Simulation summary

| crystal | symmetry | system | method | remark | result | measured |
|---|---|---|---|---|---|---|
| TaGe | I41md, No. 109 | - | PBEsol | - | average volume per atom 17.5 Å³ per atom | - |
| CaRbF3 | Pm-3m, No. 221 | - | LDA+U | - | theoretical band gap Eg 6.61 eV | band gap = 10.9 eV |
| BiSb3Se3Te3 | - | 2D sheet, +3% uniaxial strain in its plane, at right angles to a shortest lattice vector | PBE+D3(BJ) | doubtful | ionization energy 5.64 eV | - |
| CrYO3 | R3c, No. 161 | - | revPBE | - | theoretical minimum direct band gap 1.690 eV | - |
| Ag2AuSn | F-43m | - | r2SCAN | - | formation enthalpy 0.00 eV per atom | - |
| SiGe3N4O2 | P1, No. 1 | +1.6% uniaxial strain along [010], other dimensions held | PBE0@PBE | - | theoretical band gap Eg 5.18 eV | - |
| Al4CaSrSi4 | P2/m, No. 10 | -2% biaxial strain in the (001) plane | revTPSS | doubtful | average DOS within approximately ±0.2 eV of the Fermi level 0.105 states/eV per atom | - |
| Sn5Si7 | Cm, No. 8 | - | PET-OMat-S (machine-learned potential) | without LO-TO splitting | highest-frequency Γ mode without LO–TO splitting 445 cm⁻¹ | - |
| CdCu | Pm-3m, No. 221 | +1.5% biaxial strain in the (001) plane | LAK | - | theoretical band gap Eg 0.00 eV | - |
| ZrTi3O8 | Pmm2, No. 25 | - | PBE | doubtful: it includes the strain energy of another functional's geometry | formation enthalpy -3.13 eV per atom | - |
| TaNb2P3 | P-3m1 | - | AM05 | - | average DOS within approximately ±0.2 eV of the Fermi level 0.719 states/eV per atom | - |
| fluorite IrO2 | - | - | PBE | - | formation enthalpy -0.39 eV per atom | IrO2 (tetragonal, P42/mnm): formation enthalpy = -242 kJ/mol |
| rock-salt GeSe | Fm-3m | - | PBEsol | - | length of lattice vector a 5.553 Å; density ρ 5.880 g/cm³; average distance from each atom to its closest neighbor 2.777 Å; distance from germanium to the closest atom in its first coordination shell 2.777 Å; maximum first-shell bond length around germanium 2.777 Å | a = 5.73 Å (high-temperature cubic B1); GeSe (orthorhombic, Pnma): density = 5.529 g/cm³ |
| Hf3GeO8 | P-43m, No. 215 | -1% biaxial strain in the (111) plane | PBE | - | theoretical band gap Eg 4.35 eV | - |
| PbSeO3 | - | 2D sheet | HSE06@PBE | - | E_vac − E_CBM 5.02 eV | - |
| natrite (Na2CO3) | - | - | r2SCAN | - | average volume per atom 11.2 Å³ per atom | volume = 11.39 Å³/atom (110 K, diffraction) |
| CaZnO2 | R3m | - | SevenNet-l3i5 (machine-learned potential) | - | average volume per atom 15.1 Å³ per atom | - |
| CdHg4S5 | P3m1 | - | PET-OMat-S (machine-learned potential) | - | lowest q = 0 optical phonon frequency ν_opt (minus sign if imaginary) 12.96 cm⁻¹ | - |
| ZnCdSe2 | Cm, No. 8 | -2.4% biaxial strain in the (001) plane | PET-OMat-S (machine-learned potential) | - | average volume per atom 26.0 Å³ per atom | - |
| AlTi2Y3O9 | P-3m1, No. 164 | - | PBE | - | density ρ 5.223 g/cm³; average distance from each atom to its closest neighbor 2.025 Å; length of lattice vector a 5.384 Å; unit-cell parameter c 6.755 Å; ⟨d⟩ from the Y site to its 12 NNs 2.716 Å | - |
| Cr2Nb3N5 | C2/m, No. 12 | +2.4% biaxial strain in the (100) plane | PBE | - | average volume per atom 10.4 Å³ per atom | - |
| W2S3Te | Imm2 | - | PBE+D3(BJ) | - | hole effective mass mh* harmonically averaged over directions 1.507 mₑ | - |
| PtBe12 | I4/mmm, No. 139 | +0.75% uniaxial strain along [001] | CHGNet 0.3.0 (machine-learned potential) | - | average volume per atom 8.4 Å³ per atom | - |
| hexagonal close-packed Rh | - | at 4.5 GPa | PET-OMat-S (machine-learned potential) | - | lowest q = 0 optical phonon frequency ν_opt (minus sign if imaginary) 137.2 cm⁻¹ | - |